Calculated properties

hexagonal Ca₂Cu₂AsSb (P-6m2), +1.2% isotropic strain within the (10-10) plane / r2SCAN / atomic volume 22 A^3/atom
tetragonal CdZnGe₂Sb₄ (I-4) / LDA / atomic volume 29 A^3/atom
monoclinic CoPdZn₁₀ (C2/m) / PBEsol / atomic volume 13 A^3/atom
Ir2PbGe (P-6m2) / HISS / atomic volume 18 A^3/atom
rhombohedral LiCa₂AgBr₆ (R3), +1.5% uniaxial strain parallel to [1-100] / PET-OMat-S (machine-learned potential) / atomic volume 30 A^3/atom
WC-type NbN (P-6m2) / PET-MAD-S 1.6 (machine-learned potential) / atomic volume 11 A^3/atom; vs lab value: volume 10.44 Å³/atom (diffraction)
hexagonal V₃C₂Si (P6₃/mmc) / r2SCAN / atomic volume 10 A^3/atom
V5Mo (P-3m1) / r2SCAN / atomic volume 14 A^3/atom
trigonal MgZn₅Te₆ (P3m1) / r2SCAN / atomic volume 29 A^3/atom
Cd2Mg2S3Se (Pmm2), at 1 GPa / optPBE-vdW / atomic volume 25 A^3/atom
hexagonal-diamond Ge (P63/mmc), -2% uniaxial strain along [1-100] / MACE-MPA-0 (machine-learned potential) / atomic volume 23 A^3/atom; vs lab value: unstrained Ge (Fd-3m): volume 22.64 Å³/atom (298 K, diffraction)
Mn2FeNi9 (P-3m1) / r2SCAN / atomic volume 11 A^3/atom
φ-AgIn₂ (I4/mcm), -3% isotropic strain within the (110) plane / PBEsol / atomic volume 21 A^3/atom; vs lab value: unstrained AgIn2 (I4/mcm): volume 22.17 Å³/atom (diffraction)
InAl4P3As2 (I-4m2) / LDA / atomic volume 22 A^3/atom
CdCN2 (R-3m) / N12 / atomic volume 13 A^3/atom; vs lab value: volume 13.10 Å³/atom (diffraction)
trigonal CaCd₂Sb₂ (P-3m1), P = 4 GPa / r2SCAN / atomic volume 27 A^3/atom; vs lab value: CaCd2Sb2 (P-3m1) at ambient pressure: volume 28.44 Å³/atom (diffraction)